Simulation summary

As measured, GeSe (Pnma) has a volume of 22.91 Å³/atom (diffraction). With DFT-PBEsol, we obtain for GeSe in P6_3/mmc a volume of 21.7 Å³/atom.

With rVV10, we obtain for InGaSSe in P3m1 a volume of 26.3 Å³/atom.

Calculations on HfTiGe2O8 in Imm2 with DFT-HSE06 yield a volume of 10.3 Å³/atom.

Calculations on Mg2CdZnSe4 in Cm with DFT-HSE06 yield a volume of 26.1 Å³/atom.

With DFT-HSE06, we obtain for Hf3SnO8 in P2 a volume of 12.0 Å³/atom.

Calculations on ZrNbCo4 in F-43m with DFT-PBEsol yield a volume of 12.6 Å³/atom.

With DFT-r2SCAN, we obtain for W2RuPt in I4/mmm a volume of 14.9 Å³/atom.

Calculations on Ba3Au2In7 in R-3m with DFT-r2SCAN yield a volume of 28.3 Å³/atom.

Calculations on Pd3InSn2 in Cmcm with PET-OMAD-S (machine-learned potential) yield a volume of 19.8 Å³/atom.

With DFT-r2SCAN, we obtain for BaScAuS3 in P21/m a volume of 23.2 Å³/atom.

Calculations on Mn6SiGe in P4/mmm with DFT-r2SCAN (remark: doubtful: the cells may be in different spin or electronic states, so their differences needn't come from the stated change) yield a volume of 12.5 Å³/atom.

As measured, YTiO3 (Pnma) has a volume of 11.55 Å³/atom (293 K, diffraction). Calculations on YTiO3 in R3c with MS1 yield a volume of 12.1 Å³/atom.

In experiments on RuSn2 (I4/mcm), the volume is 19.37 Å³/atom (diffraction). With PET-MAD-S 1.6 (machine-learned potential), we obtain for RuSn2 in I4/mcm a volume of 19.5 Å³/atom.

Calculations on FePtCu in Imm2 with EAM (force field) yield a volume of 12.1 Å³/atom.

Calculations on InRhF6 in C2/m with rVV10 yield a volume of 13.5 Å³/atom.

With r2SCAN+rVV10, we obtain for CoO8Cl2 in R-3 a volume of 12.5 Å³/atom.

With rVV10, we obtain for Hf2TiS2Se4 in C2/m a volume of 23.8 Å³/atom.

Calculations on Ba2AuCu in R3m with DFT-r2SCAN yield a volume of 38.3 Å³/atom.

Calculations on Fe2Pd8Pt in C2/m with DFT-r2SCAN yield a volume of 14.6 Å³/atom.

With DFT-PBEsol, we obtain for Tb2Ni2Sn in P4/mbm a volume of 18.8 Å³/atom.

Calculations on Cd2MgS3 in Cc with DFT-PBEsol yield a volume of 24.0 Å³/atom.

With DFT-r2SCAN, we obtain for PtPd3Ag2 in P2_1/m a volume of 15.7 Å³/atom.

Calculations on Sc4FeRh3 in I4/mmm with DFT-PBEsol yield a volume of 15.7 Å³/atom.

With r2SCAN+D3(BJ)-ATM+SOC, we obtain for RbGaF3 in P-1 a volume of 18.5 Å³/atom.

With PET-OMat-S (machine-learned potential), we obtain for GaAl3SbPAs2 in Amm2 a volume of 24.4 Å³/atom.

With DFT-PBEsol, we obtain for Li3VS3Se in R3m (remark: doubtful: two programs disagree under PBEsol) a volume of 26.1 Å³/atom.

Calculations on NiCo2Pt in P3m1 with DFT-HSE06 yield a volume of 12.9 Å³/atom.

Calculations on Nb2IrAl3 in P6_3/mmc with PET-OMat-S (machine-learned potential) yield a volume of 15.8 Å³/atom.

In experiments on CuPdBiSe3 (P212121), the volume is 22.66 Å³/atom (diffraction). Calculations on CuPdBiSe3 in P212121 with DFT-r2SCAN yield a volume of 23.1 Å³/atom.

Calculations on Mg2ZnCdS3Se in Amm2 with DFT-PBEsol yield a volume of 23.0 Å³/atom.

With DFT-r2SCAN, we obtain for A15 Nb3Al in Pm-3n a volume of 17.4 Å³/atom.

Calculations on FrRbK2Br4 in P2/m with DFT-HSE06 yield a volume of 42.2 Å³/atom.